| compound | space group | case | method | mean atomic volume [Å³/atom] | experiment |
|---|---|---|---|---|---|
| Mn2STe | R-3m | - | PET-OMat-S (machine-learned potential) | 19.1 | - |
| rhombohedral MoTaCN | R3m | - | PET-MAD-S 1.6 (machine-learned potential) | 10.8 | - |
| FeB-type TiSi | Pnma | -1.5% uniaxial strain along [010] | PBE | 14.8 | - |
| beta-AuTi3 | Pm-3n | +1.6% biaxial strain in the (001) plane | r2SCAN | 16.8 | unstrained AuTi3 (Pm-3n): volume = 16.54 Å³/atom (diffraction) |
| Se | C2/m | - | PBE | 23.2 | Se (P21/c): volume = 29.81 Å³/atom (299 K, diffraction) |
| orthorhombic Ti2HfBa3O9 | Amm2 | -1.2% uniaxial strain along [001] | SevenNet-l3i5+D3(BJ) (machine-learned potential) | 13.6 | - |
| SnC | Pnnm | - | SevenNet-l3i5 (machine-learned potential) | 17.6 | - |
| cubic GeTiO4 | F-43m | - | AM05 | 22.7 | - |
| trigonal VTa2C3 | P-3m1 | - | PBEsol | 10.3 | - |
| berndtite (stannic sulfide) | P-3m1 | - | PET-MAD-S 1.6+D3(BJ) (machine-learned potential) | 22.9 | - |
| tetragonal ordered Ba0.5Sr0.5TaO3 | P4/mmm | +0.8% uniaxial strain along [100] | PET-MAD-S 1.6 (machine-learned potential) | 13.4 | - |
| monoclinic tungstia | P2_1/c | +0.8% biaxial strain in the (001) plane | PBEsol | 13.9 | unstrained WO3 (P21/c): volume = 13.24 Å³/atom (diffraction) |
| β-trisilicon tetranitride | P6_3/m | at 15 GPa | SevenNet-l3i5 (machine-learned potential) | 10.0 | Si3N4 (P63/m) at ambient pressure: volume = 10.40 Å³/atom (295 K, diffraction) |
| cubic ordered NaTa0.5Nb0.5O3 | Fm-3m | - | MACE-MPA-0 (machine-learned potential) | 12.8 | - |
| orthorhombic VBiSe4 | Cmmm | - | PBEsol | 25.8 | - |
| cubic WRb2I6 | Fm-3m | - | r2SCAN | 40.9 | - |